First-principles data

We ran r2SCAN meta-GGA on ordered YSc$_{0.5}$Ga$_{0.5}$N$_2$ (R$\bar{3}$m) (-1.5% [1$\bar{1}$00] uniaxial strain) (remark: doubtful) and found that its effective mass of electrons is 0.37 m0.

When barium-I is calculated with r2SCAN+D4, the second-order elastic constant C$_{44}$ is 9.47 GPa, the Voigt-Reuss-Hill Poisson ratio ν$_{VRH}$ is 0.210, the v$_L$ (polycrystal) is 2.193 km s⁻¹, the speed of sound (shear waves, polycrystal) is 1.329 km s⁻¹ and the Θ$_D$ (elastic) is 108.9 K. As measured, Ba (Im-3m) has a C44 of 9.5 GPa (300 K, inelastic neutron scattering), a Poisson's ratio of 0.28 (A2, 298 K), a longitudinal speed of sound of 2080 m/s (295 K), a transverse speed of sound of 1160 m/s, or 1.16 km/s (295 K) and a Debye temperature of 113 K.

We ran DFT (PBE) on In1 O3 Sc1 (C2/m) (ε$_{biax}$ = +1% in the (010) plane) and found that its longest Sc–X distance (X = first-shell neighbor) is 2.299 Å and its out-of-plane strain normal to (010) is -0.640 %.

When ordered Ta$_{0.5}$Nb$_{0.5}$MoC (P3m1) (P3m1 ordered phase, 10% dissimilar pairs) is calculated with DFT-LDA, the density of electronic states g(E) within roughly 0.4 eV on either side of the Fermi level is 0.417 states/eV per atom and the total energy minus that of the P3m1 configuration in which 40% of pairs are unlike is 19.08 meV/atom.

When Ni2 Ru1 Si6 (I4/mmm) is calculated with PET-OMat-S (machine-learned potential), the heat of formation is -0.36 eV per atom.

When ordered In$_{0.5}$Ga$_{0.5}$Sb (P3m1) is calculated with DFT (PBE) (remark: doubtful), the VRH shear modulus G is 22.43 GPa, the Young's modulus (Voigt–Reuss–Hill average) is 56.57 GPa, the second-order elastic constant C$_{11}$ is 71.34 GPa, the second-order elastic constant C$_{12}$ is 26.06 GPa, the second-order elastic constant C$_{13}$ is 18.53 GPa and the second-order elastic constant C$_{33}$ is 86.98 GPa.

We ran SevenNet-0 (machine-learned potential) on silica (I4$_1$/amd) (ε$_{biax}$ = +3% in the (100) plane) and found that its volume per atom is 9.1 Å3/atom. As measured, unstrained SiO2 (P3221) has a volume of 13.03 Å³/atom (diffraction).

We ran SevenNet-l3i5 (machine-learned potential) on Co1 Ir2 Pt1 Si4 (Pm) and found that its volume per atom is 14.1 Å3/atom.